Computed values

orthorhombic Y3As2P (space group Immm) was studied in PBEsol, where its density equals 5.347 g/cm³, its mean distance to the nearest neighbour equals 2.833 Å, its lattice constant a equals 4.028 Å, its lattice constant b equals 5.703 Å, its lattice constant c equals 12.10 Å and its mean distance from As to its 6 nearest neighbours equals 2.863 Å.

the (111) cubic Co3Fe surface (space group Pm-3m) (6.0 Å film) was studied in PBEsol, where its work function equals 5.14 eV.

Within WC, cubic TiNbRu2 (space group Fm-3m) is found to have a calculated band gap of 0.00 eV.

Within PBE+D3(BJ), a freestanding sheet of monoclinic silver tetrachloroaluminate (space group C2/m) (3 layers) is found to have an electron affinity of 3.50 eV.

Within rev-vdW-DF2, a neutral molybdenum-on-zirconium antisite defect (Mo_Zr) in hexagonal ZrMoN2 (space group P-6m2) (36-atom cell) is found to have a density of states within about 0.4 eV of the Fermi level of 0.343 states/eV per atom.

the (010) orthorhombic lead chromate surface (space group Cmmm) (13.4 Å film) was studied in PBEsol, where its mean distance to the nearest neighbour equals 1.950 Å, its distance between the film's outermost nuclei equals 12.45 Å and its shortest distance between two atoms equals 1.831 Å.

A vanadium substitutional on tungsten (next to 6 Se) in hexagonal WSSe (space group P-6m2) (1 in 12) was studied in PBEsol (remark: doubtful), where its net spin moment of the cell equals 0.362 μB and its largest spin moment on one atom equals 0.191 μB.

Within r²SCAN, cubic SiGe7 (space group P-43m) is found to have a volume of 22.4 Å³ per atom.

Within PBEsol, MgCd4Te5 (space group I-4m2) is found to have a shear modulus (Hill average) of 13.43 GPa, a Young's modulus (Hill average) of 36.27 GPa, an elastic constant C11 of 62.74 GPa and an elastic constant C12 of 24.35 GPa.

Within PBEsol, the (001) orthorhombic barium monosilicide surface (space group Cmcm) (6.1 Å film) is found to have a density of states within about 0.2 eV of the Fermi level of 1.098 states/eV per atom.

SnGeSe4 (space group P2/m) was studied in r²SCAN, where its density of states within about 0.4 eV of the Fermi level equals 0.167 states/eV per atom.

the (100) monoclinic Co2GeSi surface (space group P2_1) (13.6 Å film) was studied in PBEsol, where its work function equals 4.60 eV.

Within PBE, the (100) orthorhombic NbMo surface (space group Cmmm) (11.3 Å film) is found to have a surface energy of 3.08 J/m².

the (10-10) trigonal NiPd surface (space group P-3m1) (7.0 Å film) was studied in PBE, where its net magnetic moment equals 0.53 μB per atom.

Within PET-OMat-S (machine-learned potential), orthorhombic Fe2PtPd (space group Pmmm) (remark: without LO-TO splitting) is found to have a highest zone-center phonon frequency of 255 cm⁻¹.

the (11-20) rhombohedral TlYS2 surface (space group R-3m) (7.9 Å film) was studied in r²SCAN, where its calculated smallest direct gap equals 2.567 eV.

cubic TaFe (space group Pm-3m) was studied in RPBE, where its net magnetic moment equals 0.46 μB per atom.

Within PET-OMAD-S (machine-learned potential), Sc2GaN3 (space group Immm) is found to have a volume of 10.6 Å³ per atom.

orthorhombic GaAlNP (space group P222_1) was studied in r²SCAN, where its transverse speed of sound in a polycrystal equals 4.363 km/s and its elastic Debye temperature equals 583.3 K.

Within HSE06@PBE, a rhenium substitutional on niobium (Re_Nb) in rhombohedral Li2NbBiO6 (space group R3) (1 in 4) is found to have a calculated widest gap near the Fermi level of 1.855 eV and a calculated gap between filled and empty levels of 1.855 eV.

Hf3Nb2Ga3 (space group P63/mcm) was studied in LDA, where its lattice constant a equals 7.777 Å and its lattice constant c equals 5.342 Å. Experiment gives it a = 7.879, c = 5.447 Å (diffraction).

Within vdW-DF-C09, the (100) orthorhombic HfZrSi4 surface (space group Pmma) (5.5 Å film) is found to have a calculated band gap of 0.00 eV.

orthorhombic Al3AsPSb (space group C222_1) was studied in r²SCAN, where its hole mass (harmonic mean over directions) equals 0.273 m_e.

Within PBEsol, YScIn2N4 (space group Pmm2) is found to have a static dielectric constant of 52.7.

the (010) orthorhombic ScInAlN3 surface (space group Imm2) (6.7 Å film) was studied in MACE-MPA-0 (machine-learned potential), where its surface energy equals 0.88 J/m².

A freestanding sheet of tetradymite-type Bi2Se2Te (3 layers) was studied in PBE, where its ionization potential equals 5.34 eV.

Within PBE, a niobium substitutional on scandium (Nb_Sc) in orthorhombic ScTa2V (space group Pmm2) (1 in 8) is found to have a spin polarisation near the Fermi level of -0.37 % and a largest spin moment on one atom of 1.704 μB.

A freestanding sheet of gallium(II) telluride was studied in PBEsol, where its lattice constant a equals 4.065 Å, its lattice constant b equals 23.46 Å and its height between the outermost atoms equals 5.454 Å.

Within PBEsol, the (010) brookite titania surface (4.6 Å film) is found to have a surface energy of 0.80 J/m². As measured, TiO2 (brookite, Pbca) has a mean surface energy of 1 J/m² (calorimetry).

the (010) orthorhombic tantalum(V) oxide surface (space group Cmmm) (6.6 Å film) was studied in r²SCAN, where its ionization potential equals 5.90 eV.

trigonal Bi3Y2LuO9 (space group P31m) was studied in PBE, where its density equals 8.485 g/cm³, its mean distance to the nearest neighbour equals 2.306 Å, its lattice constant a equals 6.488 Å, its lattice constant c equals 6.033 Å, its mean distance from Y to its 7 nearest neighbours equals 2.397 Å and its mean distance from Lu to its 7 nearest neighbours equals 2.346 Å.

the (11-20) rhombohedral AgCrTe2 surface (space group R3m) (4.1 Å film) was studied in r²SCAN, where its work function equals 5.07 eV.